Calculated properties

According to r2SCAN+rVV10, Os3O8 in Cmmm has a V/N of 12.8 Å³ per atom.
At the DFT (r2SCAN) level, Sc4Hf3Ge2N10 in P-3m1 shows a V/N of 11.7 Å³ per atom.
At the r2SCAN+rVV10 level, AlGe2Si2As in P3m1 shows a V/N of 21.8 Å³ per atom.
At the r2SCAN+rVV10 level, K2NaCoF6 in Fm-3m shows a V/N of 13.0 Å³ per atom.
According to DFT (PBEsol), Sc4Ir8GaAl2Sn in P4/mmm has a V/N of 15.2 Å³ per atom.
At the r2SCANh level, BaSr7Ti8O24 (barium strontium titanium oxide) in Pm-3m shows a V/N of 11.9 Å³ per atom.
At the DFT (r2SCAN) level, HfTa9Nb2C6 in Cm shows a V/N of 14.0 Å³ per atom.
According to hybrid DFT (HSE06), V2Ni2Ga2Ge7 (vanadium nickel gallium germanide) in Imm2 has a V/N of 19.1 Å³ per atom.
At the r2SCAN+rVV10 level, ordered ZnTe0.25Se0.75 in P-43m shows a V/N of 23.8 Å³ per atom.
At the r2SCAN+rVV10 level, Ca2Sb2Te2S3 in P-3m1 shows a V/N of 27.0 Å³ per atom.
According to r2SCAN+U, Ba5Ni6O12 (barium nickel oxide) in P1 has a V/N of 16.4 Å³ per atom.
According to r2SCAN+rVV10, Ag3SbS4 in Pnma (spin polarisation off) has a V/N of 22.8 Å³ per atom.
According to r2SCAN+U, TiV2O7 (titanium vanadium oxide) in P21/c has a V/N of 15.3 Å³ per atom.
According to vdW-DF-cx, hexagonal Sb2Te in P-3m1 has a V/N of 31.1 Å³ per atom.
At the DFT (r2SCAN) level, TlBaAg2Cu2Se4 in Cmm2 shows a V/N of 23.1 Å³ per atom.
At the DFT (r2SCAN) level, MgZnO2 in I41/amd shows a V/N of 9.5 Å³ per atom.
According to DFT (r2SCAN), Y4C3 (yttrium carbide) in I-43d has a V/N of 17.5 Å³ per atom.
According to DFT (r2SCAN), LiRu2Os3B9 (lithium ruthenium osmium boride) in P-62m has a V/N of 9.6 Å³ per atom.
At the r2SCAN+rVV10 level, Cs2HgSiTe4 in C2 shows a V/N of 40.4 Å³ per atom.
At the DFT (r2SCAN) level, Sc4MgRu3 in Im-3m shows a V/N of 17.3 Å³ per atom.
According to DFT (r2SCAN), Ti4AlSiN2 in P-6m2 has a V/N of 12.7 Å³ per atom.
According to r2SCAN+rVV10, Cs2Tl2NiSn2Te9 in Fmmm has a V/N of 35.2 Å³ per atom.
According to DFT (r2SCAN), the W-Mo-Tc-Al compound WMo2Tc3Al in P42/mmc has a V/N of 14.9 Å³ per atom.
At the r2SCAN+U level, Sr2Cu2O5 (strontium copper oxide) in Pnma shows a V/N of 14.6 Å³ per atom.
At the r2SCAN+U level, BaCr2O4 in Pmmn shows a V/N of 13.5 Å³ per atom. Experiment gives it a volume of 13.37 Å³/atom (diffraction).
At the DFT (r2SCAN) level, the Zr-Re compound Zr8Re in C2/m shows a V/N of 22.1 Å³ per atom.
According to HSE06+D3, Mg3Be2P2S2 in P-3m1 has a V/N of 15.0 Å³ per atom.
According to r2SCAN+rVV10, the K-Tl-Bi compound K2TlBi3 in P-3m1 has a V/N of 38.6 Å³ per atom.
At the DFT (r2SCAN) level, fluorite-type platinum dialuminide shows a V/N of 17.1 Å³ per atom. In the lab, it shows a volume of 17.20 Å³/atom (diffraction).
According to DFT (PBEsol), Ga2GeSi5As2 in R-3m has a V/N of 21.4 Å³ per atom.
According to DFT (r2SCAN), Mo3FeNi2N (molybdenum iron nickel nitride) in Fd-3m has a V/N of 12.0 Å³ per atom.
According to DFT (r2SCAN), GeBrCl in R3m has a V/N of 28.8 Å³ per atom.